Calculated properties

PBE+D3(BJ) predicts that orthorhombic Mo3S8W (No. 44) has a lattice constant a of 3.150 Å, a lattice constant b of 24.16 Å, a lattice constant c of 5.456 Å, a density of 5.823 g/cm³ and a mean distance to the nearest neighbour of 2.400 Å.

DFT-r2SCAN predicts that orthorhombic Nb3O8V (No. 65) has a lattice constant a of 6.707 Å, a lattice constant b of 6.769 Å, a lattice constant c of 6.070 Å, a density of 5.516 g/cm³, a mean distance to the nearest neighbour of 2.000 Å and a shortest distance from V to its first shell of neighbours of 1.986 Å.

rVV10 predicts that trigonal MoSTe (No. 156) has a lattice constant a of 3.401 Å, a lattice constant c of 26.63 Å, a density of 6.364 g/cm³, a mean distance to the nearest neighbour of 2.583 Å, a shortest distance from Mo to its first shell of neighbours of 2.457 Å and a longest distance from Mo to its first shell of neighbours of 2.753 Å.

DFT-r2SCAN gives tetragonal CdSe2Zn (No. 115) ((001)-plane biaxial strain: +2%) a lattice constant a of 4.229 Å, a lattice constant c of 5.813 Å, a density of 5.362 g/cm³, a mean distance to the nearest neighbour of 2.528 Å, a shortest distance from Zn to its first shell of neighbours of 2.488 Å and a longest distance from Zn to its first shell of neighbours of 2.488 Å.

Measurements on Fe3Se4 (C2/m) find b = 3.532 Å (powder, diffraction, on the paper's own axes). Measurements on Fe3Se4 (monoclinic, pseudo NiAs type, C2/m) find a density of 6.52 g/cm³ (powder, 293 K, X-ray density from cell, neutron diffraction). DFT-PBE predicts that monoclinic Fe3Se4 (C2/m) (no spin) has a lattice constant a of 11.76 Å, a lattice constant b of 3.539 Å, a lattice constant c of 6.049 Å, a density of 7.274 g/cm³ and a mean distance to the nearest neighbour of 2.376 Å.

DFT-PBEsol predicts that trigonal As2B3GaSb2 (No. 156) has a lattice constant a of 3.672 Å, a lattice constant c of 12.29 Å, a density of 5.734 g/cm³, a mean distance to the nearest neighbour of 2.177 Å, a shortest distance from As to its first shell of neighbours of 2.079 Å and a longest distance from As to its first shell of neighbours of 2.348 Å.

DFT-PBEsol predicts that orthorhombic AlN5Sc4 (No. 71) ((010)-plane biaxial strain: +1.6%) has a lattice constant a of 3.149 Å, a lattice constant b of 4.392 Å, a lattice constant c of 15.73 Å, a density of 4.227 g/cm³, a mean distance to the nearest neighbour of 2.183 Å and a shortest distance from N to its first shell of neighbours of 2.151 Å.

DFT-PBEsol predicts that cubic AgCu2In (No. 216) has a lattice constant a of 6.234 Å, a density of 9.592 g/cm³ and a mean distance to the nearest neighbour of 2.699 Å.

DFT-PBE gives rhombohedral Co2NiRuSi8 (No. 160) ((0001)-plane biaxial strain: +0.75%) a lattice constant a of 3.837 Å, a lattice constant c of 38.44 Å, a density of 5.106 g/cm³, a mean distance to the nearest neighbour of 2.322 Å, a shortest distance from Ru to its first shell of neighbours of 2.409 Å and a longest distance from Ru to its first shell of neighbours of 2.554 Å.

DFT-r2SCAN predicts that orthorhombic C2N2Nb3Ta (No. 25) ((001)-plane biaxial strain: +1%) has a lattice constant a of 2.891 Å, a lattice constant b of 6.078 Å, a lattice constant c of 5.160 Å, a density of 9.371 g/cm³, a mean distance to the nearest neighbour of 2.249 Å and a shortest distance from Nb to its first shell of neighbours of 2.239 Å.

DFT-r2SCAN gives orthorhombic HfNbO8Ti2 (No. 47) ((001)-plane biaxial strain: -1%) a lattice constant a of 3.020 Å, a lattice constant b of 6.585 Å, a lattice constant c of 6.712 Å, a density of 6.161 g/cm³, a mean distance to the nearest neighbour of 1.983 Å and a shortest distance from O to its first shell of neighbours of 1.954 Å.

DFT-r2SCAN predicts that tetragonal HfO4Sn (No. 88) (at 4 GPa) has a lattice constant a of 5.037 Å, a lattice constant c of 10.44 Å, a density of 9.061 g/cm³, a mean distance to the nearest neighbour of 2.000 Å, a shortest distance from Sn to its first shell of neighbours of 1.979 Å and a longest distance from Sn to its first shell of neighbours of 1.979 Å.

In experiments on CdGa2S4 (defect chalcopyrite, I-4), the density is 4.03 g/cm³. DFT-r2SCAN gives CdGa2S4 (Fd-3m) a lattice constant a of 10.42 Å, a density of 4.462 g/cm³, a mean distance to the nearest neighbour of 2.476 Å, a shortest distance from S to its first shell of neighbours of 2.473 Å and a longest distance from S to its first shell of neighbours of 2.500 Å.

DFT-PBE gives tetragonal BiGaGeTe4 (No. 119) a lattice constant a of 6.099 Å, a lattice constant c of 11.71 Å, a density of 6.571 g/cm³ and a mean distance to the nearest neighbour of 2.965 Å.

DFT-PBE predicts that orthorhombic O6Si2Zr (No. 21) ((010)-plane biaxial strain: +3%) has a lattice constant a of 5.369 Å, a lattice constant b of 9.605 Å, a lattice constant c of 6.222 Å, a density of 2.519 g/cm³, a mean distance to the nearest neighbour of 1.677 Å and a shortest distance from O to its first shell of neighbours of 1.639 Å.

DFT-PBEsol predicts that cubic CdHg3Te4 (No. 215) has a lattice constant a of 6.503 Å, a density of 7.396 g/cm³ and a mean distance to the nearest neighbour of 2.810 Å.

In experiments on SiTi (Pnma), a = 6.55, b = 3.64, c = 4.99 Å (published cell of synthetic SiTi, on the paper's own axes). In experiments on unstrained SiTi (Pnma), the density is 4.21 g/cm³ (X-ray). DFT-r2SCAN gives FeB-type SiTi (under uniaxial strain of -0.8% in the [010] direction) a lattice constant a of 6.534 Å, a lattice constant b of 3.604 Å, a lattice constant c of 4.997 Å, a density of 4.287 g/cm³, a mean distance to the nearest neighbour of 2.472 Å and a shortest distance from Si to its first shell of neighbours of 2.382 Å.

DFT-r2SCAN predicts that Sn2Si7C (P1) (+2.4% biaxial strain in the (001) plane) has a lattice constant a of 3.913 Å, a lattice constant b of 5.576 Å, a lattice constant c of 10.15 Å, a density of 3.544 g/cm³, a mean distance to the nearest neighbour of 2.257 Å and a shortest distance from Si to its first shell of neighbours of 1.922 Å.

DFT (LDA) gives rhombohedral AsBrHg2 (No. 160) a lattice constant a of 4.416 Å, a lattice constant c of 21.31 Å, a density of 7.694 g/cm³ and a mean distance to the nearest neighbour of 2.616 Å.

rev-vdW-DF2 gives orthorhombic Mo3Te8W (No. 44) ((010)-plane biaxial strain: -1%) a lattice constant a of 3.500 Å, a lattice constant b of 28.28 Å, a lattice constant c of 6.062 Å, a density of 8.262 g/cm³, a mean distance to the nearest neighbour of 2.726 Å and a shortest distance from Te to its first shell of neighbours of 2.725 Å.

DFT-PBE gives orthorhombic C4CoY2 (No. 72) a lattice constant a of 7.442 Å, a lattice constant b of 9.656 Å and a lattice constant c of 5.054 Å.

DFT-PBEsol gives tetragonal HfSe6SnSr2 (No. 123) (at 2.5 GPa) a lattice constant a of 7.259 Å, a lattice constant c of 5.111 Å, a density of 5.835 g/cm³ and a mean distance to the nearest neighbour of 2.763 Å.

DFT-PBEsol predicts that tetragonal AgIn2Sn2 (No. 107) ((001)-plane biaxial strain: -0.75%) has a lattice constant a of 3.226 Å, a lattice constant c of 22.86 Å, a density of 8.029 g/cm³, a mean distance to the nearest neighbour of 3.091 Å, a shortest distance from Sn to its first shell of neighbours of 3.021 Å and a longest distance from Sn to its first shell of neighbours of 3.411 Å.

PBE+D3(BJ) gives TeSe5 (C2) (-2.4% biaxial strain in the (001) plane) a lattice constant a of 13.80 Å, a lattice constant b of 7.983 Å, a lattice constant c of 5.360 Å, a density of 5.875 g/cm³, a mean distance to the nearest neighbour of 2.503 Å and a shortest distance from Te to its first shell of neighbours of 2.630 Å.

PBE+U gives TiMnMoO7 (P-1) a lattice constant a of 5.577 Å, a lattice constant b of 6.686 Å and a lattice constant c of 8.014 Å.

In the lab, La3O10Re2 (C2/m) shows a = 7.901, b = 7.866, c = 7.115 Å (structure determination, on the paper's own axes). DFT-PBE gives monoclinic La3O10Re2 (No. 12) ((001)-plane biaxial strain: -2.25%) a lattice constant a of 7.764 Å, a lattice constant b of 7.692 Å, a lattice constant c of 7.405 Å, a density of 7.811 g/cm³, a mean distance to the nearest neighbour of 2.033 Å and a shortest distance from O to its first shell of neighbours of 1.882 Å.

In experiments on NaHSeO4 (P21/c), a = 5.295, b = 7.873 Å (diffraction structure determination, on the paper's own axes). DFT-r2SCAN predicts that NaHSeO4 (P21/c) has a lattice constant a of 5.257 Å, a lattice constant b of 7.904 Å, a lattice constant c of 9.281 Å, a density of 3.094 g/cm³, a mean distance to the nearest neighbour of 1.555 Å and a β of the conventional cell of 111.7 °.

DFT-PBE gives monoclinic O9Pb3Ti2Zr (No. 6) ((010)-plane biaxial strain: +1.6%) a lattice constant a of 6.180 Å, a lattice constant b of 3.901 Å, a lattice constant c of 9.263 Å, a density of 7.192 g/cm³, a mean distance to the nearest neighbour of 2.023 Å and a shortest distance from O to its first shell of neighbours of 1.735 Å.

DFT-PBEsol predicts that rhombohedral CHfN4Ti4 (No. 160) ((0001)-plane biaxial strain: -1.5%) has a lattice constant a of 2.992 Å, a lattice constant c of 37.44 Å, a density of 7.517 g/cm³, a mean distance to the nearest neighbour of 2.120 Å, a shortest distance from Hf to its first shell of neighbours of 2.183 Å and a longest distance from Hf to its first shell of neighbours of 2.190 Å.

Measurements on Al2O3 (C2/m) find a = 11.795, b = 2.91, c = 5.621 Å (powder, diffraction structure refinement, on the paper's own axes) and a density of 3600 kg/m³ (θ, approximate value). DFT-PBEsol predicts that theta-Al2O3 (No. 12) has a lattice constant a of 11.85 Å, a lattice constant b of 2.930 Å, a lattice constant c of 5.656 Å, a density of 3.554 g/cm³, a mean distance to the nearest neighbour of 1.799 Å and a β of the conventional cell of 104.1 °.

In experiments on GePt (Pnma), a = 5.732, b = 3.701, c = 6.088 Å (diffraction, on the paper's own axes). DFT-PBE gives MnP-type GePt a lattice constant a of 5.823 Å, a lattice constant b of 3.743 Å, a lattice constant c of 6.181 Å, a density of 13.20 g/cm³, a mean distance to the nearest neighbour of 2.510 Å and a shortest distance from Pt to its first shell of neighbours of 2.510 Å.

DFT-PBE predicts that orthorhombic C2VW (No. 25) ((100)-plane biaxial strain: -2.25%) has a lattice constant a of 2.804 Å, a lattice constant b of 2.816 Å, a lattice constant c of 4.869 Å, a density of 11.18 g/cm³, a mean distance to the nearest neighbour of 2.134 Å and a shortest distance from W to its first shell of neighbours of 2.161 Å.